Calculated properties

crystal	space group	case	functional	remark	result	measured
CaAuZn2	R3m	-	mBEEF	-	formation energy from the elements -0.49 eV per atom	-
CaRe2O8 (calcium perrhenate)	P-3m1, trigonal	-	rVV10	-	electron band mass 1.90 mₑ	-
ordered ScP0.25Sb0.75	Cmmm, orthorhombic	-	PET-OMAD-S (machine-learned potential)	-	B0 72 GPa	-
Cd3Sn	Pm-3m, cubic	-	r²SCAN	without LO-TO splitting	maximum zone-center phonon frequency (no LO-TO splitting) 110 cm-1	-
ClHTl	I4/mmm, tetragonal	-	r²SCAN	doubtful: two programs disagree under PBEsol	V/N 29.3 Å3/atom	-
Cd5S4Se2Sn	P-3m1, trigonal	-	SOGGA	without LO-TO splitting	maximum zone-center phonon frequency (no LO-TO splitting) 253 cm-1	-
FeLiO6SnZr	R3, rhombohedral	-	OFR2	not the ground state; doubtful: the cell isn't fully relaxed	orientationally averaged effective hole mass (harmonic average) 2.544 mₑ; largest single-site spin moment (m_max) 4.003 μ_B; mixing energy relative to LiFeSn2O6 and LiFeZr2O6 in the R3 structure 21.79 meV/atom	-
hafnon (hafnium silicate)	-	under biaxial strain of +1% in the (100) plane	LDA	-	theoretical min. direct gap 5.687 eV	-
RuV	Cmmm, orthorhombic	-	HSE	-	lowest q = 0 optical phonon frequency ν_opt (minus sign if imaginary) -67.36 cm-1	-
CrCu2Pd	P4/mmm, tetragonal	-	r²SCAN	-	net spin moment 1.05 Bohr magnetons per atom	-
Au3H3La3P2Sb	R3, rhombohedral	-	PBEsol+D3(BJ)	doubtful: it includes the strain energy of another functional's geometry	formation energy from the elements -0.84 eV per atom	-
LaAu4	I4/mmm	-	HSE	-	theoretical energy gap 0.00 eV	-
TaNbCN	Pmm2	on the lattice of TaWCN	HSE	-	average DOS within approximately ±0.2 eV of the Fermi level 0.397 states/eV per atom; mean carrier speed at the Fermi energy 4.791 10⁵ m/s	-
PbSnTe2	R3m, rhombohedral	under uniaxial strain of +2.4% in the [1-100] direction	optB88-vdW	-	theoretical energy gap 0.34 eV	-
Cl4InK2Rb	P2/m, monoclinic	-	LDA	-	electron band mass 0.65 mₑ	-
Ni4TiGe3	Im-3m	-	r²SCAN	-	theoretical energy gap 0.00 eV	-
SnVZr	P4/nmm, tetragonal	-	revTPSS	doubtful: it includes the strain energy of another functional's geometry	formation energy from the elements -0.40 eV per atom	-
Fr2AgAsCl6	Fm-3m	+1.2% biaxial strain in the (001) plane	GGA-PBEsol	-	V/N 28.0 Å3/atom	-
InLaSSe	Pm, monoclinic	-	GGA-PBEsol	-	formation energy from the elements -1.41 eV per atom	-
Pd2Ni2GeSi	P4mm	-	r2SCAN+rVV10	-	average DOS within approximately ±0.4 eV of the Fermi level 0.190 states/eV per atom	-
ordered AlP0.8Sb0.2	I-4, tetragonal	under biaxial strain of -3% in the (001) plane	LDA	-	theoretical energy gap 1.04 eV	-
InGa4NAs4	R3m	-	GGA-PBEsol	-	polycrystalline shear modulus in the Voigt-Reuss-Hill approximation 41.34 GPa; Young's modulus (Voigt–Reuss–Hill average) 105.0 GPa; stiffness matrix element C11 139.7 GPa; stiffness matrix element C12 48.55 GPa; stiffness matrix element C13 38.87 GPa; stiffness matrix element C33 153.5 GPa	-
AgInO8Se2	C2/m, monoclinic	-	r2SCAN0	-	theoretical min. direct gap 4.056 eV	-
RbN3 (rubidium azide)	R-3m, rhombohedral	-	GGA-PBEsol	-	polycrystalline shear modulus in the Voigt-Reuss-Hill approximation 4.00 GPa; Young's modulus (Voigt–Reuss–Hill average) 11.06 GPa; stiffness matrix element C11 19.15 GPa; stiffness matrix element C12 9.55 GPa; stiffness matrix element C13 14.25 GPa	-
Mo3Ti	Immm, orthorhombic	-	r2SCAN+D3(BJ)-ATM	-	formation energy from the elements -0.13 eV per atom	-
Ag4NiRh	Pmmm, orthorhombic	-	N12	-	average DOS within approximately ±0.2 eV of the Fermi level 0.757 states/eV per atom; spin polarization ratio near the Fermi energy -19.05 %; largest single-site spin moment (m_max) 0.470 μ_B	-
Ir3Nb	Pm-3m, cubic	uniaxial strain ∥ [110]: +3%, transverse dimensions constant	GGA-PBEsol	-	average DOS within approximately ±0.2 eV of the Fermi level 0.417 states/eV per atom; mean carrier speed at the Fermi energy 5.869 10⁵ m/s; strain-induced change in total energy 25.09 meV/atom; uniaxial stress (+ tensile, − compressive) 17.46 GPa	-
CuF6Pt	R-3, rhombohedral	under uniaxial strain of +1% in the [0001] direction	SevenNet-0 (machine-learned potential)	without LO-TO splitting	maximum zone-center phonon frequency (no LO-TO splitting) 515 cm-1	-
ordered Sr0.5Ca0.5S3	P-4, tetragonal	-	BEEF-vdW	-	V/N 22.4 Å3/atom	-
CdPb4STe4	R3m, rhombohedral	-	HSE12s+SOC	-	theoretical energy gap 0.32 eV	-
HfO2 (hafnium oxide)	P4_2/nmc, tetragonal	-	rMS-RPBEl	-	V/N 11.2 Å3/atom	HfO2 (P21/c): volume = 11.53 Å³/atom (diffraction)
CaO6SZn2	R-3, rhombohedral	-	GAM	doubtful: it includes the strain energy of another functional's geometry	formation energy from the elements -1.23 eV per atom	-